- tausonite (strontium titanium trioxide): GW (G0W0 from PBEsol) theoretical bandgap energy 3.5 eV; vs experiment: band gap = 3.2 eV (298 K)
- cubic PbTiO3 (Pm-3m): WC theoretical bandgap energy 1.6 eV
- KMnP (P4/nmm), (001) plane strained biaxially by -1.5%: DFT-PBE (remark: not the ground state) cell parameter a 3.737 angstrom, length of lattice vector c 10.79 angstrom, mass density 2.756 g/cm^3, mean nearest-neighbor separation 2.602 angstrom, shortest Mn–X distance (X in the first shell) 2.279 angstrom, distance from manganese to the furthest atom in its first coordination sphere 2.279 angstrom; vs experiment: unstrained KMnP (P4/nmm): a = 4.275, c = 7.668 Å (diffraction)
- Na2Zn2CSe (P4mm), +2.4% uniaxial strain along [001], other dimensions held: mBJ theoretical E$_{g}$^dir 1.720 eV
- NaCl-type hafnium(IV) carbide: DFT-PBE volume per atom 12 Å^3/atom
- CdI2-type stannic selenide, +2.4% biaxial strain in (0001), no Poisson relaxation: PBE+D3(BJ) strain energy per atom 10.90 meV atom⁻¹, average in-plane stress (tensile positive) 2.845 GPa
- SrO$_{2}$ (strontium dioxide) (I4$_{1}$/amd): MACE-MPA-0 (machine-learned potential) ΔE relative to I4/mmm 686.2 meV atom⁻¹
- wurtzite CdSe (P63mc), -1.2% biaxial strain in the (0001) plane: DFT-PBE out-of-plane strain normal to (0001) 1.024 %
- Cu$_{6}$SbSn (Pmm2): BLYP (remark: doubtful: it relaxed to a cell whose proportions differ from the given one's by over 8%) compression modulus 59 GPa
- AlSe (aluminium monoselenide), nanosheet: r2SCAN+SOC ionization potential 6.0 eV
- WReS$_{2}$Se$_{2}$ (P$\bar{6}$m2, No. 187), at 4 gigapascals: optB88-vdW volume per atom 19 Å^3/atom
- HfMgO$_{7}$Si$_{2}$ (C2): DFT-PBEsol volume per atom 11 Å^3/atom